Relaxed structures from a DFT study of vanadium (V, which isn't a vacancy) on Ta's site in Ta3N5 (Cmcm)

They can include metastable forms and reference structures, such as a clean host or a free molecule. Learned potentials proposed many of the starting structures, and made any amorphous part.

A periodic cell (N50Ta29V, charge +2), relaxed in HSE06 with forces of up to 0.26 eV/Å left:
80
Lattice="0 -10.2616 0 0 0 10.2984 -9.6807 -5.1308 0" pbc="T T T"
Ta -7.738 -11.673 0.63
Ta -3.884 -11.647 0.631
Ta -5.793 -6.518 0.632
Ta -1.936 -6.542 0.63
Ta -9.676 -6.541 0.663
N -5.825 -12.268 0.768
N -0.001 -7.182 0.768
N -7.739 -7.132 0.76
N -3.857 -7.135 0.769
N -1.944 -2.002 0.763
N -7.713 -9.822 1.232
N -3.848 -9.8 1.23
N -0.003 -9.819 1.224
N -5.834 -4.671 1.23
N -1.973 -4.689 1.231
N 0 -2.49 2.512
N -7.771 -12.692 2.597
Ta -7.675 -8.303 2.551
Ta -3.858 -8.271 2.582
Ta -0.011 -8.271 2.583
N -5.783 -7.605 2.563
N -1.916 -7.558 2.597
Ta -2.026 -3.167 2.552
Ta -5.848 -3.143 2.586
N -3.906 -2.473 2.566
N -9.679 -15.019 3.95
N -3.858 -9.781 3.948
N -5.829 -4.651 3.95
N -7.748 -9.775 3.955
N -1.925 -4.643 3.952
N -7.718 -7.132 4.341
Ta -9.677 -6.708 4.332
N -1.964 -2.001 4.342
N -5.807 -12.232 4.386
N -0.004 -7.154 4.448
N -3.875 -7.103 4.383
Ta -3.872 -11.634 4.547
Ta -7.71 -11.625 4.573
Ta -5.805 -6.502 4.554
Ta -1.968 -6.489 4.565
N -9.679 -15.196 5.366
Ta -7.732 -8.859 5.777
Ta -3.854 -8.888 5.771
Ta -5.829 -3.755 5.778
Ta -1.95 -3.726 5.775
N -7.735 -13.336 5.929
V -0.007 -8.438 5.885
N -5.805 -8.285 5.923
N -1.937 -8.203 5.93
N -9.676 -8.065 5.944
N -3.869 -3.157 5.923
N -7.768 -10.695 6.395
N -3.842 -10.744 6.374
N -5.83 -5.614 6.376
N -1.918 -5.564 6.392
N -9.677 -12.954 7.68
N -5.797 -12.957 7.738
Ta -7.691 -12.262 7.725
Ta -3.862 -12.273 7.739
N -3.874 -7.826 7.741
Ta -5.793 -7.144 7.742
Ta -1.969 -7.127 7.723
N -7.722 -7.853 7.773
N -1.947 -2.71 7.766
Ta -9.672 -7.296 7.953
N -9.677 -5.66 9
N -7.706 -10.761 9.099
N -3.872 -10.763 9.097
N -5.804 -5.633 9.096
N -1.964 -5.628 9.099
N -7.764 -13.434 9.515
N -1.909 -8.3 9.516
N -9.677 -8.359 9.567
N -5.773 -8.31 9.554
N -3.899 -3.18 9.55
Ta -7.658 -8.931 9.701
Ta -3.846 -8.912 9.694
Ta 0 -8.914 9.688
Ta -5.832 -3.783 9.694
Ta -2.019 -3.799 9.708

A periodic cell (N50Ta29V, charge +1, net moment 1 μB), relaxed in HSE06 with forces of up to 0.28 eV/Å left:
80
Lattice="0 -10.2616 0 0 0 10.2984 -9.6807 -5.1308 0" pbc="T T T"
Ta -7.738 -11.679 0.633
Ta -3.881 -11.646 0.63
Ta -5.794 -6.516 0.633
Ta -1.935 -6.547 0.634
Ta -9.676 -6.533 0.659
N -5.819 -12.265 0.767
N -0.001 -7.179 0.772
N -7.741 -7.128 0.756
N -3.862 -7.133 0.767
N -1.942 -1.997 0.759
N -7.721 -9.822 1.233
N -3.857 -9.801 1.231
N -0.002 -9.819 1.211
N -5.824 -4.67 1.231
N -1.967 -4.689 1.234
Ta -7.682 -8.301 2.549
N -0.001 -2.491 2.5
N -7.758 -12.697 2.588
Ta -3.864 -8.271 2.584
Ta -0.012 -8.286 2.607
N -5.79 -7.603 2.555
N -1.928 -7.565 2.588
Ta -2.019 -3.167 2.551
Ta -5.842 -3.143 2.589
N -3.898 -2.469 2.561
N -9.68 -15.015 3.937
N -3.861 -9.779 3.948
N -5.826 -4.65 3.949
N -7.74 -9.778 3.955
N -1.933 -4.645 3.953
N -7.716 -7.141 4.336
Ta -9.676 -6.713 4.34
N -1.965 -2.009 4.34
N -5.798 -12.229 4.378
N -3.884 -7.098 4.372
N -0.003 -7.128 4.409
Ta -3.869 -11.63 4.549
Ta -7.719 -11.635 4.571
Ta -5.805 -6.497 4.557
Ta -1.958 -6.501 4.568
N -0.001 -10.133 5.357
Ta -7.727 -8.861 5.771
Ta -3.845 -8.879 5.776
Ta -5.835 -3.747 5.783
Ta -1.952 -3.729 5.77
N -7.698 -13.323 5.936
V -0.001 -8.479 5.875
N -5.808 -8.279 5.926
N -1.98 -8.186 5.939
N -9.675 -8.078 5.946
N -3.865 -3.152 5.926
N -7.769 -10.697 6.395
N -3.838 -10.743 6.375
N -5.832 -5.613 6.377
N -1.913 -5.564 6.394
N -9.676 -12.918 7.736
Ta -7.704 -12.264 7.721
Ta -3.863 -12.271 7.738
Ta -5.795 -7.143 7.743
Ta -1.956 -7.132 7.72
N -5.787 -12.96 7.752
N -7.725 -7.852 7.774
N -3.885 -7.827 7.758
N -1.946 -2.709 7.768
Ta -9.672 -7.295 7.949
N -9.677 -5.65 8.989
N -7.697 -10.76 9.101
N -3.872 -10.759 9.096
N -5.805 -5.63 9.095
N -1.971 -5.628 9.102
N -7.752 -13.432 9.53
N -1.922 -8.301 9.53
N -9.678 -8.361 9.561
N -5.783 -8.308 9.56
N -3.891 -3.177 9.556
Ta -7.665 -8.935 9.702
Ta -3.855 -8.908 9.694
Ta -0.001 -8.895 9.671
Ta -5.826 -3.779 9.693
Ta -2.016 -3.804 9.707

A periodic cell (N50Ta29V), relaxed in HSE06 with forces of up to 0.19 eV/Å left:
80
Lattice="0 -10.2616 0 0 0 10.2984 -9.6807 -5.1308 0" pbc="T T T"
Ta -7.725 -11.631 0.603
Ta -3.865 -11.633 0.606
Ta -9.678 -6.485 0.638
Ta -5.808 -6.501 0.606
Ta -1.95 -6.498 0.604
N -5.801 -12.243 0.762
N -7.75 -7.11 0.769
N -3.882 -7.113 0.76
N -0.002 -7.095 0.762
N -1.932 -1.979 0.769
N -7.742 -9.775 1.218
N -3.868 -9.784 1.211
N -5.816 -4.652 1.212
N -1.946 -4.645 1.218
N -0.001 -9.776 1.251
Ta -0.011 -8.195 2.546
N -7.738 -12.697 2.559
Ta -7.743 -8.25 2.578
Ta -3.88 -8.257 2.577
N -5.81 -7.577 2.579
N -1.949 -7.565 2.559
Ta -5.824 -3.126 2.577
Ta -1.96 -3.12 2.58
N -3.875 -2.446 2.58
N -0.002 -2.397 2.604
N -7.749 -9.775 3.942
N -3.866 -9.794 3.928
N -5.812 -4.664 3.928
N -1.928 -4.643 3.941
N -9.679 -14.856 4.017
N -0.001 -7.069 4.314
N -5.827 -12.259 4.396
N -7.745 -7.097 4.39
N -3.857 -7.128 4.396
N -1.939 -1.964 4.39
Ta -7.78 -11.65 4.545
Ta -3.891 -11.642 4.539
Ta -5.789 -6.511 4.537
Ta -1.899 -6.519 4.543
Ta 0 -1.391 4.523
V -0.003 -9.045 5.668
Ta -7.734 -8.886 5.761
Ta -3.821 -8.896 5.767
Ta -5.859 -3.765 5.765
Ta -1.945 -3.755 5.763
N -7.832 -13.46 5.898
N -5.797 -8.304 5.913
N -1.84 -8.331 5.894
N -9.677 -8.193 5.916
N -3.876 -3.172 5.914
N -3.87 -10.752 6.364
N -7.777 -10.745 6.366
N -5.813 -5.622 6.362
N -1.902 -5.614 6.365
N -9.68 -5.477 6.381
N -5.824 -12.978 7.699
Ta -7.78 -12.3 7.695
Ta -3.874 -12.29 7.714
N -7.742 -7.806 7.724
N -3.848 -7.846 7.698
Ta -5.781 -7.159 7.714
Ta -1.873 -7.168 7.697
N -1.93 -2.677 7.723
N -9.675 -12.934 7.797
Ta -9.666 -7.136 7.775
N -7.741 -10.742 9.076
N -3.873 -10.75 9.075
N -9.676 -5.602 9.093
N -5.8 -5.619 9.074
N -1.93 -5.612 9.075
N -7.737 -13.41 9.545
N -9.679 -8.275 9.519
N -5.803 -8.288 9.523
N -1.938 -8.281 9.543
N -3.873 -3.158 9.524
Ta -7.739 -8.898 9.679
Ta -3.869 -8.894 9.674
Ta -0.001 -8.865 9.674
Ta -5.815 -3.765 9.673
Ta -1.945 -3.768 9.678

A periodic cell (N50Ta29V, charge -1, net moment 1 μB), relaxed in HSE06 with forces of up to 0.23 eV/Å left:
80
Lattice="0 -10.2616 0 0 0 10.2984 -9.6807 -5.1308 0" pbc="T T T"
Ta -7.733 -11.63 0.603
Ta -3.866 -11.639 0.609
Ta -9.678 -6.499 0.628
Ta -5.808 -6.51 0.611
Ta -1.939 -6.502 0.608
N -5.805 -12.243 0.763
N -7.747 -7.11 0.766
N -3.877 -7.113 0.761
N 0 -7.104 0.765
N -1.937 -1.979 0.769
N -7.752 -9.782 1.219
N -3.876 -9.788 1.215
N -0.001 -9.783 1.243
N -5.81 -4.657 1.214
N -1.937 -4.652 1.218
N -7.743 -12.703 2.57
Ta -7.766 -8.257 2.578
Ta -3.887 -8.259 2.575
Ta -0.013 -8.237 2.562
N -5.813 -7.579 2.573
N -1.946 -7.574 2.567
Ta -5.822 -3.126 2.577
Ta -1.943 -3.125 2.582
N -3.875 -2.446 2.577
N -0.004 -2.441 2.575
N -7.749 -9.793 3.939
N -3.863 -9.793 3.927
N -5.816 -4.662 3.926
N -1.931 -4.663 3.937
N -9.672 -14.888 3.975
N -5.813 -12.257 4.388
N -7.744 -7.11 4.386
N -3.871 -7.124 4.387
N -0.002 -7.12 4.371
N -1.937 -1.98 4.386
Ta -7.759 -11.667 4.548
Ta -3.869 -11.643 4.535
Ta -5.807 -6.508 4.535
Ta -1.919 -6.534 4.549
Ta -9.676 -6.488 4.592
V -0.007 -8.926 5.634
Ta -7.731 -8.9 5.757
Ta -3.828 -8.892 5.769
Ta -5.848 -3.759 5.773
Ta -1.941 -3.767 5.759
N -7.774 -13.429 5.912
N -9.673 -8.275 5.913
N -5.796 -8.303 5.917
N -1.896 -8.3 5.917
N -3.871 -3.171 5.913
N -7.75 -10.751 6.372
N -3.861 -10.753 6.364
N -5.815 -5.623 6.364
N -1.921 -5.62 6.371
N 0 -0.446 6.357
N -5.803 -12.979 7.712
Ta -7.761 -12.306 7.695
Ta -3.859 -12.288 7.713
N -7.737 -7.819 7.725
N -3.863 -7.85 7.719
Ta -5.791 -7.157 7.715
Ta -1.887 -7.174 7.702
Ta -9.666 -7.095 7.695
N -1.927 -2.685 7.719
N -9.673 -12.929 7.79
N -7.74 -10.746 9.078
N -3.872 -10.75 9.076
N -9.677 -5.602 9.092
N -5.795 -5.618 9.076
N -1.928 -5.616 9.078
N -7.731 -13.421 9.542
N -9.678 -8.275 9.526
N -5.809 -8.288 9.532
N -1.939 -8.292 9.543
N -3.863 -3.157 9.53
Ta -7.757 -8.894 9.669
Ta -3.875 -8.893 9.673
Ta 0.001 -8.877 9.667
Ta -5.806 -3.765 9.677
Ta -1.926 -3.766 9.672

A periodic cell (N50Ta29V, charge -2, net moment 2 μB), relaxed in HSE06 with forces of up to 0.22 eV/Å left:
80
Lattice="0 -10.2616 0 0 0 10.2984 -9.6807 -5.1308 0" pbc="T T T"
Ta -7.746 -11.636 0.605
Ta -3.867 -11.636 0.613
Ta -9.68 -6.496 0.622
Ta -5.808 -6.508 0.615
Ta -1.926 -6.51 0.609
N -5.806 -12.242 0.763
N -7.747 -7.106 0.763
N -3.878 -7.112 0.761
N 0 -7.103 0.755
N -1.94 -1.975 0.765
N -9.68 -14.914 1.215
N -7.751 -9.785 1.22
N -3.883 -9.784 1.218
N -5.804 -4.654 1.218
N -1.937 -4.655 1.217
N -7.741 -12.706 2.573
Ta -7.774 -8.257 2.58
Ta -3.893 -8.25 2.577
Ta -0.017 -8.262 2.605
N -5.817 -7.568 2.568
N -1.95 -7.578 2.571
Ta -5.819 -3.117 2.581
Ta -1.938 -3.125 2.583
N -0.006 -2.474 2.552
N -3.873 -2.433 2.572
N -7.729 -9.785 3.937
N -3.87 -9.784 3.928
N -0.008 -9.775 3.904
N -5.813 -4.653 3.928
N -1.959 -4.655 3.934
N -0.003 -7.055 4.343
N -5.801 -12.246 4.379
N -7.749 -7.1 4.38
N -3.884 -7.11 4.376
N -1.934 -1.975 4.384
Ta -3.862 -11.634 4.535
Ta -5.817 -6.499 4.538
Ta -7.761 -11.665 4.551
Ta -1.922 -6.531 4.554
Ta -9.677 -6.436 4.59
V -0.004 -8.865 5.696
Ta -7.741 -8.897 5.752
Ta -3.84 -8.874 5.768
Ta -1.933 -3.764 5.752
Ta -5.837 -3.741 5.773
N -7.736 -13.389 5.91
N -9.674 -8.326 5.915
N -5.802 -8.283 5.916
N -1.939 -8.26 5.916
N -3.867 -3.152 5.913
N -7.736 -10.742 6.377
N -3.857 -10.74 6.365
N -9.667 -5.631 6.372
N -5.815 -5.609 6.365
N -1.929 -5.611 6.376
N -5.794 -12.976 7.723
Ta -7.758 -12.298 7.692
Ta -3.854 -12.281 7.713
N -7.735 -7.821 7.727
N -3.874 -7.845 7.731
Ta -5.797 -7.151 7.717
Ta -1.89 -7.168 7.697
Ta -9.666 -7.108 7.677
N -1.931 -2.688 7.72
N -9.673 -12.904 7.802
N -7.735 -10.745 9.082
N -3.874 -10.744 9.076
N -9.68 -5.613 9.087
N -5.797 -5.613 9.077
N -1.938 -5.614 9.083
N -7.729 -13.423 9.541
N -9.678 -8.294 9.539
N -5.812 -8.282 9.536
N -1.942 -8.294 9.541
N -3.863 -3.151 9.533
Ta -7.762 -8.894 9.675
Ta -3.879 -8.889 9.676
Ta 0 -8.888 9.664
Ta -5.805 -3.76 9.68
Ta -1.924 -3.765 9.676

A periodic cell (N50Ta29V, charge -3, net moment 3 μB), relaxed in HSE06:
80
Lattice="0 -10.2616 0 0 0 10.2984 -9.6807 -5.1308 0" pbc="T T T"
Ta -3.866 -11.65 0.619
Ta -7.743 -11.633 0.608
Ta -5.804 -6.506 0.611
Ta -1.917 -6.502 0.613
Ta -0.001 -1.376 0.62
N -0.004 -7.105 0.739
N -5.813 -12.247 0.754
N -7.737 -7.104 0.773
N -3.874 -7.112 0.763
N -1.934 -1.976 0.771
N -7.743 -9.785 1.221
N -3.886 -9.788 1.219
N 0 -9.782 1.212
N -1.934 -4.651 1.22
N -5.797 -4.649 1.218
N -7.744 -12.703 2.576
Ta -7.77 -8.252 2.576
Ta -0.006 -8.262 2.611
Ta -3.884 -8.247 2.576
N -9.676 -7.605 2.557
N -5.809 -7.565 2.575
N -1.944 -7.571 2.567
Ta -5.818 -3.112 2.57
Ta -1.937 -3.115 2.588
N -3.872 -2.43 2.574
N -7.737 -9.786 3.938
N -3.876 -9.785 3.929
N -0.011 -9.772 3.896
N -1.971 -4.652 3.937
N -5.815 -4.648 3.929
N -5.8 -12.246 4.386
N -7.744 -7.094 4.378
N -3.881 -7.114 4.376
N -0.004 -7.066 4.368
N -1.922 -1.968 4.384
Ta -7.75 -11.67 4.55
Ta -3.86 -11.637 4.536
Ta -5.813 -6.502 4.538
Ta -1.914 -6.53 4.555
Ta -9.674 -6.426 4.591
Ta -7.751 -8.901 5.746
V -0.011 -8.853 5.717
Ta -3.851 -8.876 5.769
Ta -1.93 -3.762 5.756
Ta -5.83 -3.739 5.763
N -7.742 -13.391 5.914
N -9.673 -8.336 5.909
N -5.802 -8.276 5.907
N -1.948 -8.256 5.911
N -3.873 -3.149 5.91
N -7.719 -10.742 6.378
N -3.854 -10.742 6.366
N -9.665 -5.636 6.375
N -5.805 -5.607 6.366
N -1.928 -5.608 6.376
N -5.8 -12.972 7.727
Ta -7.759 -12.31 7.685
Ta -3.854 -12.285 7.72
N -7.733 -7.824 7.73
N -3.881 -7.843 7.73
Ta -1.902 -7.173 7.7
Ta -9.669 -7.118 7.681
Ta -5.804 -7.15 7.715
N -1.934 -2.689 7.723
N -0.004 -7.791 7.776
N -7.742 -10.746 9.08
N -3.876 -10.749 9.078
N -5.802 -5.611 9.079
N -1.937 -5.612 9.079
N -0.002 -0.488 9.087
N -7.74 -13.428 9.525
N -9.676 -8.291 9.549
N -5.806 -8.279 9.543
N -1.947 -8.296 9.532
N -3.866 -3.149 9.535
Ta -7.766 -8.893 9.663
Ta -3.887 -8.894 9.682
Ta -0.003 -8.887 9.668
Ta -1.927 -3.759 9.673
Ta -5.806 -3.749 9.672

A periodic cell (N50Ta29V, charge -4), relaxed in HSE06:
80
Lattice="0 -10.2616 0 0 0 10.2984 -9.6807 -5.1308 0" pbc="T T T"
Ta -3.849 -11.648 0.629
Ta -5.809 -6.52 0.632
N -9.673 -12.195 0.741
Ta -7.745 -11.649 0.654
Ta -9.672 -6.493 0.652
Ta -1.907 -6.522 0.656
N -5.784 -12.258 0.764
N -7.744 -7.112 0.772
N -3.885 -7.125 0.762
N -1.929 -1.98 0.772
N -9.667 -14.906 1.192
N -7.744 -9.791 1.234
N -3.895 -9.794 1.227
N -5.785 -4.664 1.229
N -1.933 -4.66 1.23
N -1.972 -7.605 2.548
N -7.697 -12.727 2.556
Ta -7.771 -8.282 2.619
Ta -3.89 -8.253 2.584
N -5.82 -7.56 2.574
Ta -1.919 -3.153 2.622
Ta -5.799 -3.126 2.592
N 0 -2.52 2.556
N -3.856 -2.415 2.577
Ta -0.007 -8.261 2.697
N -0.02 -9.841 3.789
N -3.862 -9.788 3.938
N -5.81 -4.661 3.942
N -7.669 -9.779 3.961
N -2.014 -4.652 3.957
N -9.674 -11.907 4.181
N -5.774 -12.268 4.387
N -7.748 -7.081 4.402
N -3.894 -7.126 4.381
N -1.927 -1.962 4.407
Ta -3.857 -11.635 4.544
Ta -7.781 -11.749 4.637
Ta -1.889 -6.626 4.643
Ta -5.811 -6.506 4.557
Ta -9.671 -6.415 4.674
V -9.678 -13.865 5.376
Ta -7.747 -8.915 5.731
Ta -1.928 -3.785 5.726
Ta -3.841 -8.876 5.78
Ta -5.83 -3.742 5.787
N -7.771 -13.437 5.927
N -9.673 -8.342 5.924
N -5.801 -8.293 5.936
N -1.903 -8.309 5.936
N -3.863 -3.165 5.936
N -7.763 -10.752 6.406
N -3.87 -10.743 6.377
N -9.664 -5.564 6.402
N -5.794 -5.612 6.381
N -1.893 -5.623 6.403
N -5.793 -12.982 7.734
Ta -7.771 -12.297 7.731
Ta -3.843 -12.281 7.728
N -3.876 -7.859 7.739
Ta -5.806 -7.153 7.735
Ta -1.868 -7.168 7.731
Ta -9.666 -7.054 7.668
N -1.924 -2.657 7.746
N -7.736 -7.798 7.751
N -9.669 -12.835 7.855
N -7.698 -10.751 9.099
N -3.863 -10.744 9.086
N -9.674 -5.615 9.106
N -5.795 -5.616 9.088
N -1.961 -5.621 9.097
N -5.813 -8.287 9.547
N -3.855 -3.157 9.542
N -7.718 -13.435 9.562
N -9.676 -8.307 9.555
N -1.943 -8.303 9.562
Ta -9.676 -14.023 9.691
Ta -7.77 -8.9 9.684
Ta -3.88 -8.888 9.687
Ta -5.797 -3.762 9.694
Ta -1.913 -3.774 9.683

A periodic cell (N50Ta29V, charge -4), relaxed in HSE06 with forces of up to 0.15 eV/Å left:
80
Lattice="0 -10.2616 0 0 0 10.2984 -9.6807 -5.1308 0" pbc="T T T"
Ta -7.74 -11.651 0.619
Ta -3.855 -11.649 0.63
Ta -5.8 -6.52 0.624
Ta -1.918 -6.52 0.626
Ta -9.666 -6.515 0.654
N -5.798 -12.252 0.767
N -9.673 -12.245 0.763
N -7.735 -7.117 0.768
N -3.867 -7.124 0.767
N -1.933 -1.986 0.771
N -9.673 -14.911 1.227
N -7.747 -9.787 1.227
N -3.884 -9.783 1.232
N -5.809 -4.652 1.232
N -1.933 -4.659 1.232
N -7.733 -12.693 2.593
Ta -0.003 -8.252 2.619
Ta -7.758 -8.249 2.581
Ta -3.876 -8.238 2.575
N -9.676 -7.599 2.58
N -5.805 -7.558 2.599
N -1.932 -7.569 2.596
Ta -5.809 -3.108 2.573
Ta -1.923 -3.117 2.588
N -3.864 -2.426 2.595
N -7.73 -9.786 3.946
N -3.877 -9.783 3.938
N -0.007 -9.773 3.908
N -5.809 -4.65 3.937
N -1.962 -4.657 3.942
N -9.676 -12.201 4.39
N -5.794 -12.244 4.406
N -7.747 -7.095 4.41
N -3.875 -7.11 4.404
N -1.921 -1.972 4.409
Ta -3.856 -11.635 4.541
Ta -5.809 -6.5 4.539
Ta -7.75 -11.669 4.561
Ta -1.913 -6.531 4.569
Ta -9.671 -6.421 4.605
V -0.001 -8.851 5.727
Ta -7.746 -8.897 5.755
Ta -3.841 -8.877 5.775
Ta -1.929 -3.765 5.758
Ta -5.829 -3.741 5.778
N -7.731 -13.392 5.915
N -9.673 -8.338 5.925
N -5.801 -8.287 5.92
N -1.941 -8.26 5.918
N -3.864 -3.154 5.918
N -7.716 -10.741 6.382
N -3.848 -10.741 6.376
N -9.659 -5.627 6.388
N -5.804 -5.606 6.373
N -1.925 -5.608 6.385
N -5.791 -12.975 7.727
Ta -7.755 -12.307 7.708
Ta -3.851 -12.283 7.731
N -7.735 -7.814 7.727
N -3.877 -7.838 7.732
Ta -5.799 -7.152 7.727
Ta -1.891 -7.175 7.714
Ta -9.664 -7.112 7.699
N -1.93 -2.689 7.724
N -9.673 -12.917 7.768
N -7.736 -10.752 9.084
N -3.864 -10.749 9.087
N -9.676 -5.619 9.098
N -5.784 -5.616 9.085
N -1.925 -5.62 9.088
N -7.731 -13.429 9.525
N -9.678 -8.295 9.54
N -5.812 -8.288 9.528
N -1.941 -8.303 9.523
N -3.861 -3.155 9.532
Ta -7.765 -8.897 9.679
Ta -3.883 -8.886 9.688
Ta -0.004 -8.894 9.674
Ta -5.805 -3.757 9.688
Ta -1.926 -3.764 9.687

A periodic cell (N50Ta29V, charge -4, net moment 4 μB), relaxed in HSE06 with forces of up to 0.10 eV/Å left:
80
Lattice="0 -10.2616 0 0 0 10.2984 -9.6807 -5.1308 0" pbc="T T T"
Ta -7.749 -11.648 0.603
Ta -3.86 -11.645 0.614
Ta -9.672 -6.508 0.64
Ta -5.8 -6.519 0.604
Ta -1.919 -6.519 0.62
N -9.679 -12.24 0.744
N -5.805 -12.245 0.763
N -7.739 -7.111 0.764
N -3.873 -7.12 0.762
N -1.938 -1.977 0.765
N -9.674 -14.908 1.212
N -7.751 -9.789 1.218
N -3.891 -9.784 1.22
N -5.813 -4.651 1.218
N -1.931 -4.659 1.224
N -7.736 -12.696 2.586
Ta -0.008 -8.259 2.614
Ta -7.766 -8.249 2.564
Ta -3.882 -8.236 2.572
N -9.679 -7.607 2.57
N -5.809 -7.558 2.591
N -1.94 -7.576 2.586
Ta -5.816 -3.111 2.564
Ta -1.931 -3.12 2.582
N -3.868 -2.432 2.579
N -7.73 -9.786 3.934
N -3.882 -9.784 3.925
N -0.011 -9.775 3.89
N -1.982 -4.653 3.935
N -5.814 -4.65 3.926
N -5.796 -12.248 4.394
N -7.751 -7.094 4.391
N -3.879 -7.116 4.393
N 0 -7.056 4.381
N -1.924 -1.968 4.395
Ta -7.748 -11.666 4.545
Ta -3.861 -11.632 4.531
Ta -5.817 -6.503 4.524
Ta -1.917 -6.531 4.559
Ta -9.673 -6.43 4.599
Ta -7.75 -8.902 5.742
V -0.006 -8.857 5.716
Ta -3.849 -8.871 5.769
Ta -1.934 -3.762 5.751
Ta -5.829 -3.742 5.767
N -7.738 -13.389 5.912
N -9.677 -8.34 5.911
N -5.808 -8.279 5.905
N -1.946 -8.256 5.914
N -3.869 -3.151 5.909
N -7.715 -10.739 6.378
N -3.851 -10.739 6.365
N -9.66 -5.638 6.382
N -5.809 -5.608 6.366
N -1.932 -5.606 6.378
N -5.794 -12.973 7.716
Ta -7.757 -12.306 7.689
Ta -3.853 -12.282 7.722
N -7.742 -7.819 7.721
N -3.886 -7.84 7.718
Ta -1.904 -7.167 7.705
Ta -9.67 -7.115 7.692
Ta -5.806 -7.149 7.714
N -1.935 -2.687 7.714
N -0.001 -7.767 7.769
N -7.734 -10.746 9.076
N -3.87 -10.745 9.077
N -5.786 -5.613 9.076
N -1.945 -5.614 9.081
N -0.008 -0.488 9.089
N -7.736 -13.43 9.509
N -5.814 -8.284 9.521
N -1.95 -8.302 9.514
N -3.867 -3.151 9.525
N -0.001 -3.164 9.543
Ta -7.768 -8.893 9.666
Ta -3.888 -8.882 9.687
Ta -0.008 -8.884 9.665
Ta -5.811 -3.75 9.684
Ta -1.933 -3.761 9.68

A periodic cell (N50Ta29V, charge +4), relaxed in DD-RSH-CAM with forces of up to 0.26 eV/Å left:
80
Lattice="0 -10.2616 0 0 0 10.2984 -9.6807 -5.1308 0" pbc="T T T"
Ta -7.725 -11.631 0.608
Ta -3.888 -11.635 0.604
Ta -9.633 -6.498 0.625
Ta -5.759 -6.493 0.612
Ta -1.936 -6.524 0.683
N -9.663 -12.271 0.768
N -5.813 -12.258 0.764
N -7.71 -7.116 0.761
N -3.846 -7.123 0.79
N -1.916 -1.989 0.752
N -9.663 -14.926 1.206
N -7.67 -9.783 1.21
N -3.834 -9.791 1.214
N -5.836 -4.657 1.211
N -1.997 -4.649 1.233
Ta -9.644 -13.416 2.524
Ta -7.635 -8.273 2.549
Ta -2.017 -3.105 2.538
N -7.761 -12.691 2.59
Ta -3.823 -8.301 2.606
N -5.745 -7.612 2.595
N -1.894 -7.566 2.568
N -9.659 -7.526 2.55
Ta -5.836 -3.142 2.567
N -3.894 -2.455 2.574
N -7.796 -9.764 3.929
N -5.735 -4.666 3.926
N -1.878 -4.6 3.909
N -3.8 -9.803 3.957
N -9.473 -14.923 4.071
Ta -9.639 -6.617 4.276
N -5.828 -12.26 4.397
N -0.036 -7.184 4.45
N -7.696 -7.106 4.36
Ta -1.914 -6.385 4.435
N -1.942 -1.994 4.372
Ta -3.887 -11.652 4.531
Ta -7.719 -11.595 4.523
N -3.781 -7.18 4.477
Ta -5.75 -6.489 4.522
V -9.457 -13.843 5.52
Ta -4.037 -8.932 5.817
Ta -7.794 -8.845 5.774
Ta -5.785 -3.771 5.781
Ta -1.924 -3.685 5.803
N -7.752 -13.445 5.911
N -5.86 -8.344 5.924
N -9.672 -7.971 5.905
N -3.844 -3.183 5.907
N -1.754 -9.161 6.09
N -7.822 -10.718 6.347
N -1.01 -10.043 6.294
N -1.872 -5.654 6.293
N -5.807 -5.638 6.347
N -4.041 -10.794 6.368
N -3.767 -7.801 7.588
N -5.81 -12.99 7.698
Ta -3.905 -12.282 7.723
Ta -7.776 -12.237 7.718
N -7.721 -7.804 7.747
N -0.017 -7.723 7.721
Ta -5.765 -7.123 7.741
N -1.942 -2.743 7.739
Ta -1.873 -6.957 7.841
Ta -9.677 -7.228 7.928
N -9.659 -5.606 9.005
N -3.832 -10.754 9.084
N -7.714 -10.734 9.079
N -5.763 -5.623 9.08
N -1.885 -5.577 9.124
N -7.748 -13.402 9.509
N -9.658 -8.303 9.538
N -5.735 -8.292 9.502
N -3.89 -3.16 9.547
Ta -9.671 -13.973 9.638
N -1.917 -8.252 9.551
Ta -7.647 -8.896 9.672
Ta -3.816 -8.909 9.701
Ta -5.829 -3.758 9.672
Ta -1.999 -3.719 9.736
